With DFT-PBEsol, we obtain for Rb₂CdF₂Cl₂ (I4/mmm, No. 139) a K0 of 27 GPa. With DFT (r2SCAN), we obtain for Nb₃In (P4/mmm, No. 123) an atomic volume of 18.9 Å^3/atom. In experiments on Nb3In (Pm-3n), the volume is 18.64 Å³/atom (diffraction). With DFT (r2SCAN), we obtain for Rb at the K position in cubic KNbO₃ (Fd3̄m) (substituted fraction x = 1/8) a substitution energy E_sub of 0.15 eV. Calculations on RbLaTl2Br6 (R3) with DFT-PBEsol yield an elastic constant C13 of 10.87 GPa, an elastic constant C33 of 12.51 GPa, an elastic constant C44 of 4.07 GPa and an isotropic Poisson ratio (VRH) of 0.397.